Computed values

HSE06 gives LuCuO₂ (P6₃/mmc) a calculated least direct gap of 4.13 eV.

r2SCAN gives NaI₂F (P-6m2) a calculated least direct gap of 0.53 eV.

HSE06 gives orthorhombic disilver sulfate a calculated least direct gap of 3.29 eV.

HSE06 predicts that RbSrCl3 (R-3) has a calculated least direct gap of 6.64 eV.

HSE06 predicts that Al₃BC₃ (P6₃/mmc) has a calculated least direct gap of 3.22 eV.

HSE06 predicts that bismuth(III) chloride (BiCl₃) (P6₃22) has a calculated least direct gap of 3.61 eV.

HSE06 gives RaBa₃Ta₂O₉ (P-3c1) a calculated least direct gap of 5.05 eV.

r2SCAN gives RbVMoO₆ (Pnma) a calculated least direct gap of 3.27 eV.

HSE06 predicts that Ca₆Ge₂Se₃S₅ (Pm) has a calculated least direct gap of 1.32 eV, a density of 3.45 g/cm³ and an energy above competing phases of 39 meV/atom.

HSE06 predicts that tetragonal bismuth(III) oxychloride has a calculated least direct gap of 4.08 eV. When it is measured, the smallest direct gap is 3.5 eV (298 K, optical absorption).

HSE06 gives RbIF₂ (C2/m) a calculated least direct gap of 4.27 eV.

HSE06 gives LaCuAsI (P-3m1) a calculated least direct gap of 1.86 eV.

r2SCAN+rVV10 predicts that NaAlTe₂ (I-4m2) has a calculated least direct gap of 1.58 eV.

r2SCAN gives gallium sesquiselenide (Ga₂Se₃) (R3m) a calculated least direct gap of 1.47 eV. When Ga2Se3 (α, sphalerite, F-43m) is measured, the smallest direct gap is 2.1 eV.

HSE06 predicts that Li₂BaTiTe₄ (I-42m) has a calculated least direct gap of 1.68 eV.

r2SCAN+rVV10 gives Tl₂Cu₂HfSe₄ (C2/m) a calculated least direct gap of 0.36 eV.

HSE06 predicts that RbMgHF2 (P63/mmc) has a calculated least direct gap of 6.09 eV.

r2SCAN+rVV10 gives CsNa₂CuO₂ (I4/mmm) a calculated least direct gap of 2.59 eV.

HSE06 predicts that Mg₂TaN₃ (Immm) has a calculated least direct gap of 1.89 eV.

HSE06 predicts that La4N2Se3 (C2/c) has a calculated least direct gap of 2.42 eV.

HSE06 gives RbKPdTe₂ (Imm2) a calculated least direct gap of 1.77 eV.

HSE06 predicts that LuOAt (C2/m) has a calculated least direct gap of 3.25 eV.

HSE06 predicts that Li6BeO4 (Fd-3m) has a calculated least direct gap of 6.86 eV.

rev-vdW-DF2 gives LiBiTe₂ (P-3m1) a calculated least direct gap of 1.00 eV.

r2SCAN predicts that tungstia (WO₃) (Cc) has a calculated least direct gap of 3.59 eV. In experiments on WO3 (P21/c), the smallest direct gap is 3.5 eV (direct optical gap, photoelectrochemical).

HSE06 gives Ca₃TeBr₄ (P-3m1) a calculated least direct gap of 3.95 eV.

HSE06 gives LiIn2PS2 (I-4m2) a calculated least direct gap of 2.16 eV.

HSE06 predicts that tellurium(VI) oxide (TeO₃) (R-3c) has a calculated least direct gap of 2.95 eV.

HSE06 predicts that Sr2GaSbO6 (R-3) has a calculated least direct gap of 3.40 eV, a density of 6.32 g/cm³ and an energy above competing phases of 13 meV/atom. When Sr2GaSbO6 (tetragonal, I4/m) is measured, the density is 6.22 g/cm³.

HSE06 predicts that disodium trititanate (Na₂Ti₃O₇) (P2₁/m) has a calculated least direct gap of 4.87 eV. When it is measured, the optical gap is 3.7 eV (pristine, undoped, UV-vis diffuse reflectance).

HSE06 gives TlIn₃I₃Br (Pm) a calculated least direct gap of 1.86 eV.

HSE06 predicts that RbGeCl3 (R3m) has a calculated least direct gap of 3.26 eV and a density of 2.55 g/cm³. As measured, RbGeCl3 (P21/m) has an optical gap of 3.9 eV (powder, UV-visible absorption edge).